Computed values

With GGA-PBE, we obtain for an orthorhombic InGaSb<sub>2</sub>(100) slab (Pmn2<sub>1</sub>) (4.5 Å film) a valence band maximum below the vacuum level of 4.8 eV.

Calculations on gamma-platinum dibismuthide with r²SCAN+SOC yield a density of states N(E) averaged over approximately E<sub>F</sub> ± 0.2 eV of 0.304 states/eV per atom.

With GGA-PBE, we obtain for a trigonal Cd<sub>2</sub>SeTe(11-20) slab (P3m1) (9.1 Å film) a ⟨d<sub>NN</sub>⟩ of 2.676 angstrom, a geometric slab thickness excluding atomic radii of 7.528 angstrom and a shortest interatomic contact of 2.600 angstrom.

Calculations on a neutral oxygen vacancy (site 3 of 4) in monoclinic VNbO<sub>4</sub> (P2<sub>1</sub>) (36-atom cell) with HSE yield a net spin magnetisation per cell of 14 μB and a maximum site-projected spin moment of 1.537 μB.

Calculations on a neutral Hf vacancy (site 1 of 3) in Hf3Zr3CN5 (Cm) (36-atom cell, from the pure elements) with MS2 (remark: doubtful: it includes the strain energy of another functional's geometry) yield an E<sub>form</sub> of 5.1 eV.

With HSEsol, we obtain for a (001) film of iron disulphide (about 8 Å thick, with Te for the outermost S) a computed min. direct gap of 1.554 eV.

With r²SCAN, we obtain for a tetragonal WTiO<sub>4</sub>(100) slab (I-4m2) (7.7 Å film) (remark: doubtful: it includes the strain energy of another functional's geometry) a surface energy of 1.0 J m⁻².

Calculations on a (001) film of In (about 11 Å thick, with Ag for the outermost In) with GGA-PBE yield a computed bandgap energy of 0.0 eV.

With GGA-PBEsol, we obtain for a neutral barium vacancy in cubic barium manganese trioxide (Pm-3m) (40-atom cell) a net spin magnetisation per cell of 0.003 μB and a maximum site-projected spin moment of 2.005 μB.

With PET-MAD-S 1.6 (machine-learned potential), we obtain for tetragonal Zr<sub>2</sub>Ag (I4/mmm) a mean atomic volume of 21 A^3/atom. Experimentally, it has a volume of 21.08 Å³/atom (diffraction).

Calculations on Ti substituting for Hf in HfN (Fm-3m) (1 in 16) with GGA-PBE yield a density of states N(E) averaged over approximately E<sub>F</sub> ± 0.4 eV of 0.285 states/eV per atom.

Calculations on Br substituting for S (next to 3 Zr) in ZrPtS2Se2 (P3m1) (1 in 8) with DFT-LDA (remark: doubtful: it includes the strain energy of another functional's geometry) yield an energy of substitution of -0.1 eV.

With optB88-vdW, we obtain for a rock-salt indium(III) nitride(001) slab (Fm-3m) (18.6 Å film) a density of states N(E) averaged over approximately E<sub>F</sub> ± 0.2 eV of 0.271 states/eV per atom.

With rSCAN, we obtain for YNi2Rh3 (Cmmm) a computed bandgap energy of 0.0 eV.

With MACE-MPA-0+D3(BJ) (machine-learned potential), we obtain for a sheet of Hf2ZrS4Se2 (C2/m) (2 layers) a cleavage energy E<sub>cl</sub> of 0.4 J m⁻².

With WC, we obtain for a trigonal HfZr<sub>2</sub>N<sub>3</sub>(10-10) slab (P-3m1) (5.5 Å film) a density of states N(E) averaged over approximately E<sub>F</sub> ± 0.2 eV of 0.481 states/eV per atom.